Simulation summary

Q: What does r2SCAN give for the Mn-Ni-Pt compound Mn<sub>2</sub>NiPt<sub>9</sub> (P-3m1) ((0001) in-plane biaxial strain of +2.4%)?
A: The computed band gap is 0.00 eV.

Task: estimate the PET-OMat-S (machine-learned potential) result for Y4Hf3ZrP4 (C2/m).
Answer: shear modulus (Hill average) 58.28 GPa, Young's modulus (Hill average) 146.9 GPa, Poisson's ratio (Hill average) 0.261, longitudinal speed of sound in a polycrystal 4.932 km/s, transverse speed of sound in a polycrystal 2.806 km/s and elastic Debye temperature 338.3 K

Task: estimate the PET-OMat-S (machine-learned potential) result for SrSiAs<sub>2</sub> (I-42d).
Answer: shear modulus (Hill average) 16.52 GPa, Young's modulus (Hill average) 43.96 GPa, elastic constant C11 106.0 GPa, elastic constant C12 40.16 GPa, elastic constant C13 29.52 GPa and elastic constant C33 38.13 GPa

Q: What does PBEsol give for Ta2NbRu (P4/mmm) (-1.5% biaxial strain in the (100) plane)?
A: The computed band gap is 0.00 eV.

Q: What does PET-OMat-S (machine-learned potential) give for Zn<sub>2</sub>HgCd<sub>3</sub>Te<sub>5</sub>Se (Cm)?
A: The volume is 33.0 Å³ per atom.

Q: What does vdW-DF-cx give for ZrGeO<sub>4</sub> (Cmmm) (remark: without LO-TO splitting)?
A: The highest zone-center phonon is 772 cm⁻¹.
When ZrGeO4 (I41/a) is measured, the highest zone-centre phonon is 802 cm⁻¹ (powder, Raman spectroscopy).

Task: estimate the rVV10 result for the niobium telluride Nb<sub>3</sub>Te<sub>2</sub> (I4/mmm) ((001) in-plane biaxial strain of -2%).
Answer: lowest optical phonon at the zone centre (negative if imaginary) 55.67 cm⁻¹

Q: What does BLYP give for the potassium lithium phosphide KLi<sub>2</sub>P (R3m)?
A: The bulk modulus is 22 GPa.

Task: estimate the r2SCAN result for the scandium tin nitride Sc<sub>6</sub>Sn<sub>2</sub>N (Fm-3m).
Answer: density of states within about 0.2 eV of the Fermi level 1.065 states/eV per atom, shear modulus (Hill average) 41.10 GPa, Young's modulus (Hill average) 106.4 GPa, elastic constant C11 118.6 GPa, elastic constant C12 70.03 GPa and elastic constant C44 58.43 GPa

Task: estimate the HSE06 result for the palladium gold indium antimonide PdAu<sub>2</sub>InSb (P3m1).
Answer: computed band gap 0.00 eV

Q: What does SevenNet-0 (machine-learned potential) give for Ba2Mg2O2SeTe (P3m1) (remark: without LO-TO splitting)?
A: The highest zone-center phonon is 589 cm⁻¹.

Task: estimate the TASK result for Ge<sub>2</sub>BiInSe<sub>5</sub> (Cm).
Answer: hole mass (harmonic mean over directions) 0.205 m_e

Task: estimate the PET-OMat-S (machine-learned potential) result for ScAlSi (I4/mmm).
Answer: elastic constant C44 37.42 GPa, Poisson's ratio (Hill average) 0.273, longitudinal speed of sound in a polycrystal 7.100 km/s, transverse speed of sound in a polycrystal 3.966 km/s and elastic Debye temperature 506.9 K

Q: What does HSE06 give for the zinc lead oxide ZnPb<sub>3</sub>O<sub>4</sub> (Pmm2) (remark: doubtful: it includes the strain energy of another functional's geometry)?
A: The formation energy is -1.04 eV per atom.

Task: estimate the r2SCAN+SOC result for Al<sub>2</sub>InPSb<sub>2</sub> (Imm2).
Answer: volume 27.9 Å³ per atom

Q: What does PBEsol+DMFT give for the magnesium ruthenium silver silicide MgRuAgSi (F-43m)?
A: The largest lasting moment of a d shell in the paramagnet is 0.127 μB, the largest instantaneous moment of a d shell is 1.377 μB and the mass enhancement of the quasiparticles is 1.142.

Task: estimate the r2SCAN result for the titanium ruthenium telluride TiRuTe (F-43m) (remark: without LO-TO splitting).
Answer: highest zone-center phonon 234 cm⁻¹

Q: What does HSE06 give for Mo<sub>3</sub>ZrCN<sub>3</sub> (Amm2) (at the lattice parameters of ZrNb<sub>3</sub>CN<sub>3</sub>)?
A: The density of states within about 0.2 eV of the Fermi level is 0.417 states/eV per atom.

Q: What does rVV10 give for Nb<sub>3</sub>S<sub>3</sub>SeTe<sub>2</sub> (Cm)?
A: The volume is 23.4 Å³ per atom.

Q: What does HSE06 give for La2PdPtIn2Ga4 (C222)?
A: The density of states within about 0.4 eV of the Fermi level is 0.376 states/eV per atom, the shear modulus (Hill average) is 43.42 GPa, the Young's modulus (Hill average) is 112.3 GPa, the highest zone-centre vibration of the computed cell is 239.1 cm⁻¹, the energy of mixing from LaPdInGa2 and LaPtInGa2 in the I-4m2 structure is -0.993 meV/atom and the Poisson's ratio (Hill average) is 0.293.

Task: estimate the HSE06 result for SrMg2Bi2 (I4/mmm) (-1% biaxial strain in the (001) plane).
Answer: strain normal to the (001) plane 0.467 %

Q: What does B1WC give for MgTe (P42/mnm) (at 2 GPa)?
A: The volume is 32.6 Å³ per atom.
Measurements on MgTe (P63mc) at ambient pressure find a volume of 32.42 Å³/atom (diffraction).

Q: What does r2SCAN give for AlIn<sub>4</sub>P<sub>4</sub>Sb (Imm2) (+1.5% strain along [010], no Poisson relaxation)?
A: The lowest optical phonon at the zone centre (negative if imaginary) is 40.30 cm⁻¹.

Q: What does HSE06 give for BiSbSe<sub>3</sub> (P2<sub>1</sub>/m)?
A: The formation energy is -0.29 eV per atom.